formula & space group & system & theory & remark & result & lab value \\
\hline
CdHg3Zn2Se6 & P3m1 & - & Stillinger-Weber (force field) & - & GH 22.82 GPa; E_Hill 60.38 GPa; C11 96.35 GPa; C12 43.79 GPa; C13 36.66 GPa; C33 86.08 GPa & - \\
Ge & Ia-3 & 8 GPa & DFT (PBE) & - & V/N 19.9 Å3/atom & Ge (Fd-3m) at ambient pressure: volume 22.63 Å³/atom (298 K, diffraction) \\
beta-InSe & P63/mmc & -1.5% biaxial strain in the (0001) plane & PBE+D3 & - & CBM effective mass 0.09 m_e & unstrained InSe (phase not stated): electron mass 0.143 m_e \\
cubic perovskite PbTiO3 & - & - & BLYP & - & calculated Eg^dir 1.777 eV & - \\
WTeO6 & R-3 & +1% biaxial strain parallel to (0001) & DFT-LDA & - & calculated Eg^dir 1.971 eV & - \\
FeCo4 & I4/mmm & -2% axial strain in the [100] direction & DFT (PBEsol) & - & calculated bandgap 0.00 eV & - \\
Mo2Rh3 & P-3m1 & 20 GPa & DFT (PBEsol) & - & V/N 13.5 Å3/atom & - \\
hexagonal V2N & - & -0.5% axial strain in the [11-20] direction & DFT (PBEsol) & - & lattice constant a 4.864 Å; length of lattice vector c 4.517 Å; mass per unit volume 6.258 g/cc; mean NN distance 1.974 Å; shortest center-to-vertex distance in the N coordination polyhedron 1.972 Å; distance from N to its farthest first-shell neighbor 1.979 Å & unstrained V2N (hexagonal, P-31m): density 5.99 g/cm³ (theoretical density); unstrained V2N (β, hexagonal ε-Fe2N type, P-31m): a = 4.91, c = 4.541 Å (at nitrogen-rich phase boundary) \\
m-ZrO2 & - & 7.5 GPa & rigid-ion Morse (force field) & doubtful & ΔH relative to P42/nmc 19.47 meV/atom & - \\
Ni2NH & P-4m2 & 16 GPa & DFT (PBE) & - & calculated bandgap 0.00 eV & - \\
YS & Fm-3m & constrained to the ScS lattice & DFT-LDA & - & compression modulus 225 GPa & YS (Fm-3m): bulk modulus 93 GPa (powder, high-pressure energy-dispersive XRD) \\
InAlO3 & Imma & - & LAK & - & hole effective mass (harmonic mean over directions) 1.580 m_e & - \\
LiCdBi & F-43m & - & DFT (PBEsol) & without LO-TO splitting & highest optical phonon frequency at Γ 223 1/cm & - \\
Sc2InN3 & I4/mmm & - & WC & doubtful: it includes the strain energy of another functional's geometry & enthalpy of formation -1.51 eV/atom & - \\
SnPbGe2Si16 & Pm & +4.5% biaxial strain parallel to (001) & PET-OMat-S (machine-learned potential) & - & V/N 23.8 Å3/atom & - \\
LiBr & P63/mmc & -2% biaxial strain in the (10-10) plane & PET-OMAD-S+D3(BJ) (machine-learned potential) & - & strain energy 3.194 meV/atom; average in-plane stress (σxx + σyy)/2 (tensile > 0) -1.460 GPa & - \\
CoNiO4 & - & 2D slab, uniaxial Δa/a0 = -2%, with a the shortest lattice vector & DFT (PBE) & - & vacuum work function 7.69 eV & - \\
TaVS5 & I4mm & - & r2SCAN meta-GGA & - & D(E) averaged from about 0.2 eV below to about 0.2 eV above EF 0.561 states/eV per atom & - \\
NbTiMo2Te8 & Pmm2 & - & rVV10 & - & enthalpy of formation -0.29 eV/atom & - \\
Cr6RuIrN2 & P4/mmm & +2% biaxial strain in the (001) plane & DFT (PBE) & - & V/N 11.4 Å3/atom & - \\
MoTaS2Te2 & - & 2D slab & PBE+rVV10L & - & D(E) averaged from about 0.2 eV below to about 0.2 eV above EF 0.638 states/eV per atom & - \\
MoReTe4 & P-6m2 & 3 GPa & rVV10 & - & magnetic moment 0.10 μ_B/atom & - \\
Ge5C & P-62m & -1% biaxial strain parallel to (0001) & DFT-LDA & - & calculated bandgap 0.00 eV & - \\
wurtzite GaP & P6_3mc & - & RPBE & - & V/N 21.8 Å3/atom & GaP (F-43m): volume 20.24 Å³/atom (diffraction) \\
B2 PtHf & Pm-3m & - & DFT (PBE) & - & D(E) averaged from about 0.4 eV below to about 0.4 eV above EF 0.842 states/eV per atom & - \\
Ge2BiSb3Te8 & C222 & - & PET-MAD-S 1.6 (machine-learned potential) & - & V/N 32.2 Å3/atom & - \\
RuRh & C2 & 4 GPa & r2SCAN meta-GGA & - & distance from Ru to its farthest first-shell neighbor 2.701 Å; ΔV/V0 -1.233 % & - \\
Ta2VC3 & P-6 & - & DFT (PBE) & doubtful: it includes the strain energy of another functional's geometry & enthalpy of formation -0.06 eV/atom & - \\
SnGeS3Se & Ima2 & +1.5% biaxial strain in the (001) plane & r2SCAN meta-GGA & - & lattice constant a 7.654 Å; b-axis lattice constant 10.36 Å; length of lattice vector c 7.006 Å; mass per unit volume 4.381 g/cc; mean NN distance 2.485 Å; shortest center-to-vertex distance in the Se coordination polyhedron 2.585 Å & - \\
orthorhombic GeSe & - & - & DFT-LDA & - & CBM effective mass 0.22 m_e & - \\
BaSi6N8 & Imm2 & - & HSE06@PBE & - & calculated bandgap 4.57 eV & - \\
RbAgF3 & Pm-3m & +1% axial strain in the [111] direction & r2SCAN meta-GGA & - & lowest zone-centre optic mode frequency (negative when imaginary) 73.94 1/cm & - \\